PW91 run on NaCl-type tin monophosphide finished: volume = 22 Å³ per atom
DFT-LDA run on HfWNb2N4 (space group P2/m, #10) finished: density of states within about 0.2 eV of the Fermi level = 0.455 states/eV per atom
DFT (PBE) run on NiSb (nickel antimonide) (space group F-43m, #216) finished: density of states within about 0.2 eV of the Fermi level = 0.854 states/eV per atom, mean Fermi velocity = 6.637 10⁵ m/s, energy relative to the P63/mmc structure = 450.7 meV/atom
DFT-LDA run on paraelectric lithium niobate, under biaxial strain of +1.5% in the (0001) plane finished: lattice constant a = 5.207 Å, lattice constant c = 13.40 Å, density = 4.680 g/cm³, mean distance to the nearest neighbour = 1.975 Å, shortest distance from O to its first shell of neighbours = 1.974 Å, longest distance from O to its first shell of neighbours = 1.979 Å; vs measured: unstrained LiNbO3 (R-3c): a = 5.138, c = 13.499 Å (diffraction); unstrained LiNbO3 (trigonal 3m, R3c): density 4.64 g/cm³ (single crystal)
r2SCAN+D3(BJ) run on TaWMo2Se8 (space group Pmm2, #25), under biaxial strain of +2.25% in the (010) plane finished: lattice constant a = 3.417 Å, lattice constant b = 12.81 Å, lattice constant c = 5.920 Å, density = 7.615 g/cm³, mean distance to the nearest neighbour = 2.553 Å, shortest distance from W to its first shell of neighbours = 2.547 Å
PET-OMat-S (machine-learned potential) run on NiZnSe2 (space group R-3m), -1.6% biaxial strain in the (0001) plane finished: lowest optical phonon at the zone centre (negative if imaginary) = 69.82 cm⁻¹
DFT (PBE) run on Al6C3N2 (space group R-3m, #166) finished: formation energy = -0.5 eV per atom
DFT (PBE) run on BaCaSn2O6 (space group P4/mmm) (remark: doubtful) finished: hole mass (harmonic mean over directions) = 2.125 m_e